Simulation summary

| Crystal | Space group | Functional | Volume [Å³ per atom] | lab value |
|---|---|---|---|---|
| Ca$_2$Au$_3$Zn$_4$In | P$\bar{4}$m2 | r2SCAN | 20.4 | - |
| RbLiPaS$_3$ | P2$_1$/m | r²SCAN+rVV10 | 27.1 | - |
| AgMg$_2$F$_5$ | Cmcm | r2SCAN | 12.4 | - |
| ScPd8Bi2 | C2/m | r2SCAN | 17.4 | - |
| Mg$_{14}$AgSn | P4/mmm | r2SCAN | 21.9 | - |
| cobalt(II) sulfate (CoSO$_4$) | I$\bar{4}$ | r²SCAN+U | 15.3 | CoSO4 (Pnma): volume = 11.45 Å³/atom (diffraction) |
| Na$_2$TlMnO$_4$ | P2/m | r²SCAN+U | 12.1 | - |
| Ba$_3$Ag$_3$InTe$_6$ | Cmc2$_1$ | r²SCAN+rVV10 | 32.9 | - |
| silver sulphide (Ag$_2$S) | Ama2 | r2SCAN | 22.5 | Ag2S (P21/c): volume = 17.97 Å³/atom (diffraction) |
| Pb3(AsO4)2 | R-3m | r2SCAN | 14.5 | Pb3(AsO4)2 (P21/c): volume = 15.04 Å³/atom (diffraction) |
| Hf$_6$C$_2$ON$_3$ | C2/m | r2SCAN | 12.0 | - |
| Na$_4$U$_3$ZrN$_8$ | R$\bar{3}$m | r2SCAN | 14.5 | - |
| ZrNi$_5$ | Cmmm | r2SCAN | 12.1 | - |
| SrCa$_3$Ag$_4$ | Pmm2 | r2SCAN | 28.0 | - |
| IrCuIn4 | I4/mcm | r2SCAN | 20.0 | - |
| Cu$_2$ZnO$_4$ | Pbcm | r2SCAN | 9.7 | - |
| Zr6RuAl2 | P-62m | r2SCAN | 20.6 | - |
| K$_2$Tl(HF$_2$)F$_4$ | P$\bar{1}$ | r2SCAN | 14.9 | - |
| Fe$_2$Ni$_3$Rh$_4$ | C2/m | r2SCAN | 12.6 | - |
| Rb$_2$KAuO$_2$ | Pnnm | r²SCAN+rVV10 | 23.2 | - |
| Ca$_4$AgAl$_3$ | Pmm2 | r2SCAN | 27.7 | - |
| Sr$_3$Ag$_2$Au$_3$ | Cmcm | r2SCAN | 26.3 | - |
| Ba$_4$PdCu$_3$ | Pmm2 | r2SCAN | 32.4 | - |
| Sr$_2$Pd$_4$SbAs$_3$ | P$\bar{4}$m2 | r2SCAN | 20.8 | - |
| Ba$_2$Ir$_3$As$_4$ | Fmmm | r2SCAN | 23.7 | - |
| HfTiIr | Imma | r2SCAN | 17.2 | - |
| C$_{10}$H$_8$Br$_2$CdI$_2$N$_2$ | P2$_1$/c | r²SCAN+rVV10 | 15.1 | - |
| Hf$_2$Co$_3$Ni | R$\bar{3}$m | r2SCAN | 13.7 | - |
| PbBi2F8 | C2/m | r2SCAN | 14.6 | - |
| Ca$_3$Pt$_2$Si$_4$ | C2/m | r2SCAN | 20.2 | - |
| Tl$_2$CuSnBr$_5$ | Cmc2$_1$ | r²SCAN+rVV10 | 30.1 | - |
| Fr$_2$TcCl$_6$ | Fm$\bar{3}$m | r²SCAN+rVV10 | 30.6 | - |